| Formula | Space group | System | Theory | Volume [Å³ per atom] | measured |
|---|---|---|---|---|---|
| FScSe₃Zn₂ | P6̄m2, hexagonal | pressure: 8 GPa | PBEsol | 16 | - |
| La₂NiS₆Zn | R3̄, rhombohedral | pressure: 2 GPa | PBE | 20 | - |
| ordered Pd₂Ge₀.₅Si₀.₅ | P6̄m2, hexagonal | - | PBEsol | 14 | - |
| GeO₆Sr₂Zr | Fm3̄m, cubic | - | MACE-MPA-0 (machine-learned potential) | 13 | - |
| Ba₃O₉Ti₂Zr | P4mm, tetragonal | under uniaxial strain of -1% in the [001] direction | r²SCAN | 13 | - |
| ordered Sn₀.₁₂₅Ge₀.₁₂₅Si₀.₇₅ | Amm2, orthorhombic | under uniaxial strain of -1.6% in the [010] direction | PET-MAD-S 1.6 (machine-learned potential) | 22 | - |
| LiMoN₂ | R3m, rhombohedral | biaxial ε_∥ = +2%, (101̄0) plane | SevenNet-l3i5 (machine-learned potential) | 10 | - |
| zinc-blende boron phosphide | - | biaxial ε_∥ = -3%, (001) plane | GFN1-xTB (tight binding) | 11 | unstrained BP (F-43m): volume 11.68 Å³/atom (diffraction) |